Simulation summary

compound	symmetry	measured	method	average volume per atom [Å3/atom]
orthorhombic intermetallic Al2Cu	Pmmm	Al2Cu (I4/mcm): volume 14.96 Å³/atom (diffraction)	DFT (PBEsol)	14.3